First-principles data

compound & experiment & functional & mean atomic volume [A^3/atom] \\
\hline
wurtzite mercury(II) sulfide & HgS (F-43m): volume 25.05 Å³/atom (diffraction) & Stillinger-Weber (force field) & 25.1 \\